Calculated properties

monoclinic SnPtS4 (tin platinum sulfide) (C2/m), biaxial ε_∥ = +3%, (001) plane by optB88-vdW → volume per atom 22.7 A^3/atom
rhombohedral InGaO3 (indium gallium oxide) (R3c), biaxial ε_∥ = +0.8%, (0001) plane by GGA-PBEsol → computed band gap E_g 1.61 eV; vs observed: unstrained InGaO3 (β-Ga2O3 type, C2/m): band gap 3.3 eV (approximate)
ScSbS3, 2D sheet by GGA-PBEsol (remark: doubtful) → E_vac − E_VBM 5.48 eV
trigonal RuNi3Si2 (ruthenium nickel silicide) (P-3m1) by GGA-PBE → formation energy from the elements -0.49 eV/atom
GeHfO4 (P-3m1), P3m1 order with 25% unlike pairs by GGA-PBEsol → volume per atom 25.0 A^3/atom; vs observed: GeHfO4 (I41/a): volume 10.34 Å³/atom (diffraction)
NiTa2 (Fm-3m) by GGA-PBE → D(E) averaged from about 0.2 eV below to about 0.2 eV above E_F 1.269 states/eV per atom, average Fermi velocity 3.016 10⁵ m/s
δ′-NbN, -1% axial strain in the [0001] direction by LDA → D(E) averaged from about 0.2 eV below to about 0.2 eV above E_F 0.205 states/eV per atom, average Fermi velocity 5.041 10⁵ m/s, E_strain 2.033 meV/atom, uniaxial stress σ (positive in tension) -6.186 GPa
tetragonal TaSi5Ge6 (P-4m2), at a pressure of 2 GPa by PET-OMat-S (machine-learned potential) → volume per atom 22.0 A^3/atom
cubic Rb2LiSbI6 (Fm-3m) by GGA-PBEsol → m_h* (harmonic average over directions) 0.773 m₀
Mg4TeO7 (F-43m), -1.2% biaxial strain in the (001) plane by HSE06@PBE → computed band gap E_g 2.45 eV
CsCl-type CsI by GGA-PBEsol → Voigt-Reuss-Hill Poisson ratio ν_VRH 0.244, polycrystalline P-wave velocity 2.225 km/s, polycrystalline transverse sound velocity 1.294 km/s, elastic Debye temperature θ_D 119.5 K; vs observed: Poisson's ratio 0.258 (CsCl type, 298 K, Hill average of measured single-crystal constants, ultrasonic pulse), longitudinal speed of sound 2.212 km/s (CsCl structure, polycrystal, derived from elastic constants and density, VRH average), transverse speed of sound 1.267 km/s (CsCl structure, polycrystal, derived from elastic constants and density, VRH average), Debye temperature 115 K (from elastic constants)
trigonal InAl5P6 (indium aluminum phosphide) (P3m1) by GGA-PBEsol → elastic tensor component C13 43.90 GPa, elastic tensor component C33 166.4 GPa, elastic tensor component C44 33.79 GPa, Voigt-Reuss-Hill Poisson ratio ν_VRH 0.285, empirical-model Hv 6.276 GPa, polycrystalline P-wave velocity 6.980 km/s